DFT results

Task: estimate the MACE-MPA-0 (machine-learned potential) result for Mg3Y3Hg3TlIn2 (space group Imm2) (shear strain of +2.25% between the [010] and [001] directions).
Answer: energy relative to the unstrained cell 0.805 meV/atom and shear stress 0.481 GPa

Task: estimate the HSE06 result for Cs2Cu2HfSe4 (space group P1).
Answer: theoretical band gap 1.82 eV

Q: What does WC give for KInSe2 (space group I-42d) (remark: doubtful: it includes the strain energy of another functional's geometry)?
A: The energy of formation is -0.84 eV per atom.

Q: What does MS1 give for W2NbGe2 (space group P4/mbm) (remark: doubtful: it includes the strain energy of another functional's geometry)?
A: The energy of formation is 0.11 eV per atom.

Task: estimate the LDA result for AgCu5P (space group P4/mmm) (biaxially strained by +2.4% in the (100) plane, cell otherwise fixed).
Answer: density of states within about 0.2 eV of the Fermi level 0.339 states/eV per atom

Task: estimate the HSE06+D3(BJ) result for C6H4ClNO2 (space group P1) (at p = 6 GPa).
Answer: theoretical band gap 3.91 eV

Task: estimate the HSE06+D3 result for C2H5O3Re (space group P21/c).
Answer: lattice constant a 6.444 Å, lattice constant b 5.221 Å, lattice constant c 15.54 Å, density 3.525 g/cm³, mean distance to the nearest neighbour 1.315 Å and β of the conventional cell 108.4 °
Experimentally, C2H5O3Re (P21/c) has a = 6.421 Å (single crystal, 150 K, single-crystal X-ray diffraction, on the paper's own axes).

Q: What does r²SCAN+D3(BJ) give for GeH2ClI (space group Pna21) (at p = 4 GPa)?
A: The volume is 18.7 Å³ per atom.